When Cd₂ZrN₂ (P3̄m1) is calculated with r²SCAN, the lowest optical phonon at the zone centre (negative if imaginary) is 55.89 cm⁻¹.
We ran PET-MAD-S 1.6+D3(BJ) (machine-learned potential) on InGaTe3 (Cmc21) (+3% uniaxial strain along [100]) (remark: without LO-TO splitting) and found that its highest zone-center phonon is 229 cm⁻¹.
When Ag2In (Fd-3m) is calculated with MS-PBEl, the calculated band gap is 0.0 eV.
We ran r2SCAN+rVV10 on zinc blende MnO and found that its magnetic moment is 2.5 μB per atom.
We ran MACE-MPA-0 (machine-learned potential) on PtNiGa (P6₃/mmc) and found that its bulk modulus is 187 GPa.
We ran SOGGA on CoAl₇ (Fm3̄m) and found that its lowest optical phonon at the zone centre (negative if imaginary) is 95.74 cm⁻¹.
When half-Heusler VFeSb (-2.4% (001) biaxial strain, out-of-plane dimension fixed) is calculated with GGA-PBEsol, the calculated smallest direct gap is 1.008 eV.
We ran r2SCAN+D4 on CdZn₃O₄ (P4̄m2) and found that its calculated smallest direct gap is 0.661 eV. In the lab, CdZn3O4 (alloy, P63mc) shows a band gap of 2.46 eV (film, near-band-edge luminescence).
When β-MoB2 (R-3m) is calculated with LDA, the calculated band gap is 0.0 eV. Measurements on MoB2 (phase not stated) find a band gap of 0 eV (a metal, no gap).
We ran BLYP on CoMn₃Ni₄ (P4/mmm) (remark: not the ground state) and found that its calculated band gap is 0.0 eV.
We ran EAM (force field) on Ti₂CoPb (F4̄3m) (remark: without LO-TO splitting) and found that its highest zone-center phonon is 204 cm⁻¹.
We ran r²SCAN on In2S3 (C2/m) and found that its lowest optical phonon at the zone centre (negative if imaginary) is 43.51 cm⁻¹.
We ran r²SCAN on NbMo₂ (Cmcm) (at 4 gigapascals) and found that its density of states within about 0.2 eV of the Fermi level is 0.478 states/eV per atom.
When Y2In2GaN5 (R-3m) (-0.75% biaxial strain in the (10-10) plane) is calculated with r²SCAN, the volume is 13 Å³ per atom.
When NbCo₂ (Fd3̄m) is calculated with HSE12s, the density of states within about 0.4 eV of the Fermi level is 0.685 states/eV per atom.
We ran GGA-PBEsol on Ba₂CaZn (Cmm2) (remark: doubtful: it relaxed to a cell whose proportions differ from the given one's by over 8%) and found that its density of states within about 0.4 eV of the Fermi level is 1.170 states/eV per atom and its highest zone-centre vibration of the computed cell is 148.1 cm⁻¹.
When 10H-ZnS (P6₃mc) (-1.5% (112̄0) biaxial strain) is calculated with LDA, the energy relative to the unstrained cell is 3.897 meV/atom and the mean in-plane stress, positive in tension is -2.247 GPa.
When Ag₃AsSe₄ (P4̄3m) is calculated with MS2 (remark: doubtful), the density of states within about 0.2 eV of the Fermi level is 0.400 states/eV per atom.
We ran AFQMC on AlInO₂ (I4mm) and found that its cohesive energy is 5.021 eV/atom.
We ran HSE06+BSE on Li2HfI6 (P-31m) and found that its binding energy of the lowest direct exciton is 0.788 eV and its energy of the lowest bright exciton is 2.423 eV.
When In2Ga2S3Se (Cm) (+3% biaxial strain in the (100) plane, other dimensions held) is calculated with HSE06+D3(BJ), the calculated band gap is 1.3 eV.
When YPt3B2 (P6/mmm) is calculated with GGA-PBEsol, the volume is 14 Å³ per atom.
We ran r²SCAN on V₅RuGa₂ (P4̄m2) (remark: doubtful) and found that its resistivity from phonons at 300 K (in the basal plane) is 124.2 μΩ cm, its resistivity from phonons at 300 K (along c) is 265.9 μΩ cm, its electron-phonon coupling constant λ is 0.971 and its electrons' mean free path at 300 K is 1.012 nm.
We ran r2SCAN+rVV10 on W2SSe3 (P-1) and found that its formation energy is -0.6 eV per atom.